compound; space group; case; experimental value; method; remark; result
Si5C4Ge; Cm; +0.8% biaxial strain in the (001) plane; -; DFT (PBEsol); doubtful; energy relative to the unstrained cell 1.227 meV/atom
HfWSe₂Te₂; No. 156; -; -; vdW-DF-cx; -; calculated band gap 0.0 eV
SrAl₂ZrO₆; No. 121; -; -; DFT (r2SCAN); -; volume 10 Å³ per atom
trigonal Se; P3221; -; volume = 27.26 Å³/atom (diffraction); r2SCAN+rVV10; -; volume 27 Å³ per atom
Fe₆CoNi₅; No. 123; +3% (001) biaxial strain; -; DFT (PBEsol); doubtful: the average over energy may be far from the value at the Fermi level itself, and can even change the other way; density of states within about 0.4 eV of the Fermi level 0.900 states/eV per atom
Sr2TiVO6; P4/mmm; -; -; DFT (PBEsol); -; volume 11 Å³ per atom
W₃GeSi₅; No. 42; at a pressure of 4 GPa; -; DFT (r2SCAN); -; volume 13 Å³ per atom
Sr₂ZrHfO₆; No. 8; -; -; DFT (PBEsol); -; shortest distance from Zr to another atom 2.032 Å
BiSbTe₃; No. 26; -; -; PBE+D3(BJ); -; electron effective mass 0.09 electron masses
SrCaV₂O₆; No. 63; -; -; DFT (r2SCAN); -; magnetic moment 0.2 μB per atom
MgEu; No. 221; -1% strain applied along the [001] axis; -; DFT (r2SCAN); doubtful; "density of states within about 0.2 eV of the Fermi level 1.507 states/eV per atom; spin polarisation near the Fermi level 52.23 %"
RbZr₂PCl₆; No. 123; -; -; DFT (PBEsol); -; formation energy -1.1 eV per atom